First-principles data

Experiment gives Mg2Sn (antifluorite, Fm-3m) at ambient pressure a highest zone-centre phonon of 221 cm⁻¹ (ceramic, 300 K, Raman spectroscopy). With MACE-MPA-0 (machine-learned potential), we obtain for antifluorite magnesium stannide (at 0.5 GPa) (remark: without LO-TO splitting) a highest-frequency Γ mode without LO–TO splitting of 202 cm⁻¹. Calculations on La₂FeSnO₆ (Fm3̄m) (at 10 GPa) with DFT (PBE) yield an average volume per atom of 12.5 Å³ per atom. Calculations on NbWIr₂O₈ (Pm) with vdW-DF yield a ΔH_f of -1.68 eV atom⁻¹. Calculations on W2Ta2SeTe7 (Pm) with r2SCAN meta-GGA (remark: doubtful: it includes the strain energy of another functional's geometry) yield a ΔH_f of -0.29 eV atom⁻¹.